Calculations on CaTaNi10 (space group Pmmm) with DFT (r2SCAN) yield a net moment of 0.3 μB/atom.

As measured, Ni2Mo3O8 (P63mc) has an ordered moment of 1.1 μB (hexagonal, polar honeycomb M2Mo3O8 type, single crystal, for Ni, 2 K, single-crystal neutron diffraction). Calculations on Ni<sub>2</sub>Mo<sub>3</sub>O<sub>8</sub> (space group P6<sub>3</sub>mc, #186) with hybrid DFT (HSE06) yield a sizes of the largest moments within atomic spheres (Ni) of 1.71 μB.

Calculations on Ti4InC2Bi (space group P-6m2) with DFT (r2SCAN) yield a bulk modulus of 130 GPa.

Calculations on TiTaCAs (space group P-3m1, #164) with DFT (r2SCAN) yield a unscreened plasma energy of free electrons of 2.78 eV, a lowest plasmon of 21.48 eV, a sunlight absorbed by an opaque piece of 45 %, a daylight through a 10 nm film of 26 %, a width of hyperbolic range of 0.00 eV and a mean interband ε2 from 800 to 2500 nm of 42.

With DFT (r2SCAN), we obtain for Ra<sub>2</sub>PtCmO<sub>6</sub> (space group Fm-3m, #225) a site moments (Pt) of -0.19 μB, a site moments (Cm) of 6.04 μB and a site moments (O) of -0.06 μB.

Calculations on SrNpBr<sub>6</sub> (space group R-3, #148) with r²SCAN+U yield a magnetisation of 0.12 T.

With DFT (r2SCAN), we obtain for SrCuMnS3 (space group P21/m) a density of 4.23 g/cm³.

Calculations on Sc<sub>5</sub>Ru<sub>4</sub>Al (space group P4/mmm, #123) with DFT (r2SCAN) yield a calculated band gap of 0.0 eV.